DFT results

| Crystal | Symmetry | Theory | Volume [Å³/atom] | expt. |
|---|---|---|---|---|
| AsIn6Sb5 | Amm2 | PBEsol | 26.4 | - |
| AgAu7Cd2 | Cm | N12 | 17.7 | - |
| Ge4HfIr2Ni4Ti | I4mm | PBEsol | 13.7 | - |
| CoC4N2H8O4 | C2/m | r2SCAN+rVV10 | 8.4 | volume 8.70 Å³/atom (120 K, diffraction) |
| Pb3S2Se | P21/m | r2SCAN | 27.6 | - |
| Ni2P2Yb | Fmmm | GAM | 13.1 | - |
| BBiS4Sr | C2/m | r2SCAN | 23.8 | - |
| CCr2Rh2 | R-3m | r2SCAN | 11.2 | - |